DFT results

* orthorhombic ordered Ga0.6Al0.4P (Cmc21), hydrogen interstitial: r2SCAN, against HSE06's band edges donor transition level below the conduction band minimum 1.31 eV, acceptor level of interstitial hydrogen above the valence-band maximum 1.06 eV, min(E_T − E_V, E_C − E_T) for the deepest defect level 1.06 eV
* monoclinic YCuSe2 (C2/m): DFT-r2SCAN density 5.56 g/cm^3, decomposition energy (negative if stable) 3 meV atom⁻¹, cohesive energy E_c 4.70 eV per atom [lab value: YCuSe2 (trigonal, P-3): density = 5.57 g/cm³ (X-ray)]
* trigonal PdHfS4 (P-3m1): r2SCAN+rVV10 E_form -1.0 eV per atom
* ZrCuAs2 (P4/nmm): DFT-r2SCAN magnetization M 0.0 Bohr magnetons per atom
* monoclinic NaLuO2 (C2/m): DFT-PBEsol density 7.52 g/cm^3
* cubic LaZn2 (Fd-3m): DFT (LDA) E_form -0.3 eV per atom [lab value: LaZn2 (Imma): formation enthalpy = -101.1 kJ/mol (powder, 298 K, solution calorimetry in liquid tin)]
* tetragonal thorium nitride bromide (ThNBr) (P4/nmm): DFT-r2SCAN magnetization M 0.0 Bohr magnetons per atom
* 10^18.8 cm⁻³ Al-doped 4H-SiC from growth at 1800 °C and anion share 1: HSE06 defect energies in mass action log10 of the free hole concentration p in cm⁻³ 17.65, compensating charge density (log10 of the value in cm⁻³) 13.79, thermodynamic supersaturation -0.770 eV